DFT results

| Compound | Space group | System | Method | Result | experiment |
|---|---|---|---|---|---|
| orthorhombic EuSnZn | Imm2 | - | r2SCAN+rVV10 | shear modulus of elasticity 36 GPa; Young's modulus 87 GPa | - |
| K2AgIrCl6 | P-3m1 | - | r2SCAN+rVV10 | volume 27 Å^3/atom | - |
| MnBr2·2H2O | C2/m | - | r2SCAN+rVV10 | net magnetic moment μ 0.0 μB per atom | - |
| triclinic Br6CuLiTi | P1 | - | HSE06 | computed direct gap E_g^dir 1.95 eV | - |
| ThIrI | P-3m1 | - | r2SCAN+rVV10 | crystal density 9.99 g/cc; E_hull (compound itself excluded from the hull) 30 meV/atom; E_coh per atom 6.25 eV atom⁻¹ | - |
| triclinic PdSe4Te | P-1 | - | HSE06 | computed band gap E_g 0.2 eV | - |
| tetragonal AuCsI3 | - | - | r2SCAN | volume 43 Å^3/atom | volume = 41.49 Å³/atom (297 K, diffraction) |
| cubic Li13Si3 | Pm-3m | - | PBE | volume 15 Å^3/atom | - |
| monoclinic INO2 | P2_1/m | - | r2SCAN+D4 | crystal density 3.40 g/cc; E_hull (compound itself excluded from the hull) 139 meV/atom | - |
| TaIr | P4/mmm | (100) surface | r2SCAN | γ_surf 3.1 J m⁻² | - |
| orthorhombic BaH3Na | Imma | - | HSE06 | computed direct gap E_g^dir 3.42 eV | - |
| LiOsWO6 | Pbcn | - | r2SCAN | ΔH_f -1.8 eV atom⁻¹ | - |